We ran PBEsol+DMFT on C12H11Cl3CoN6 (P-1) (pressure: 3 GPa) and found that its largest lasting moment of a d shell in the paramagnet is 2.821 μB and its largest instantaneous moment of a d shell is 2.856 μB.

When Cu2CdSnTe4 (I-42m) is calculated with r²SCAN+D3(BJ), the calculated smallest direct gap is 0.156 eV.

We ran r2SCAN meta-GGA on Sc2InTe (R-3m) and found that its density of states within about 0.2 eV of the Fermi level is 0.458 states/eV per atom, its mean Fermi velocity is 4.465 10⁵ m/s, its shear modulus (Hill average) is 29.49 GPa, its Young's modulus (Hill average) is 76.59 GPa, its elastic constant C11 is 95.39 GPa and its elastic constant C12 is 34.08 GPa.

When Au6Pt5 (Immm) is calculated with r2SCAN meta-GGA, the density of states within about 0.4 eV of the Fermi level is 0.721 states/eV per atom.

When bcc In is calculated with DFT (PBEsol), the volume is 25.8 Å³/atom. Experiment gives In (I4/mmm) a volume of 26.14 Å³/atom (diffraction).

When Mg2ScN (R-3m) is calculated with LDA (VWN), the calculated band gap is 0.00 eV.

When CaIn2O4 (I4/mmm) is calculated with SCAN, the calculated band gap is 0.97 eV. Experiment gives CaIn2O4 (Pnma) a band gap of 3.2 eV (powder, approximate, RuO2-loaded photocatalyst).

We ran WC on KLuFeCl6 (P312) and found that its magnetic moment is 0.44 μB/atom.